DFT results

When Mg2P2O6·10H2O in Cm is calculated with r2SCAN+rVV10, the formation enthalpy is -1.45 eV/atom. When VPd5Cu2 in P4/mmm is calculated with DFT-r2SCAN, the magnetization M is 0.00 μ_B/atom. We ran r2SCAN+U on Mg2FeV4O2(PO4)4(OH)2 in P-1 and found that its average volume per atom is 10.8 Å^3/atom. We ran DFT-r2SCAN on Pd5Ag2Si3 in P-1 and found that its average volume per atom is 14.9 Å^3/atom. We ran r2SCAN+rVV10 on a (0001) slab of SrCdSn in P63mc and found that its surface formation energy is 0.83 J/m². We ran r2SCAN+rVV10 on La2Th3 in I4/mmm and found that its K0 is 40 GPa. We ran BEEF-vdW on NaV3O6 in P63/m (compare: mixture) and found that its E_f (BEEF-vdW) is -2.278 eV/atom, its BEEF-vdW ensemble standard deviation of the formation energy is 0.274 eV/atom, its ensemble spread of the energy of decomposition into competing phases is 13 meV/atom and its fraction of the ensemble in which it is lower in energy than the mixture of competing phases is 0.00 %. We ran DFT-HSE06 on BaAl2I8 in P-4n2 and found that its calculated Eg is 4.39 eV. We ran DFT-HSE06 on Zn6Fe10S21 in P1 and found that its calculated direct band gap is 1.34 eV. We ran DFT-r2SCAN on CuTaO3 in C2/m and found that its K0 is 62 GPa. When Cs10CrO5(N3)5F in P1 is calculated with r2SCAN+rVV10, the average volume per atom is 23.0 Å^3/atom. We ran DFT-r2SCAN on NaBaMnRuO6 in F-43m and found that its mass per unit volume is 5.95 g/cm³, its ΔE vs. competing phases is 126 meV/atom and its E_coh per atom is 4.86 eV/atom. We ran DFT-r2SCAN on ZrGe in Cmcm and found that its calculated Eg is 0.00 eV. In experiments on ZrGe (Pnma), the band gap is 0 eV (metallic, no gap). When Sc3HfPt4PbBi3 in P-43m (start: HSE06) is calculated with G0W0@HSE06 with spin-orbit coupling, the classification margin from one-shot GW is 0.55 eV, the signed inversion gap at the G0W0 level (negative when bands are inverted) is -0.55 eV and the lasting inversion energy E_inv at the G_0W_0 level is -0.55 eV. We ran DFT-r2SCAN on Mn2CoGe in Imm2 and found that its site magnetic moment (max.) is 3.50 μB, its saturation magnetization is 0.00 T, its magnitude of the spin polarisation P at the Fermi energy is 0.00 % and its ferromagnetic stabilization energy relative to the lowest competing magnetic order is -43.5 meV per magnetic atom. As measured, Mn2CoGe (F-43m) has a saturation moment per atom of 0.7475 μB (polycrystal, 5 K, SQUID). We ran DFT-HSE06 on Cs2TlInS4 in C2 and found that its magnetization M is 0.00 μ_B/atom.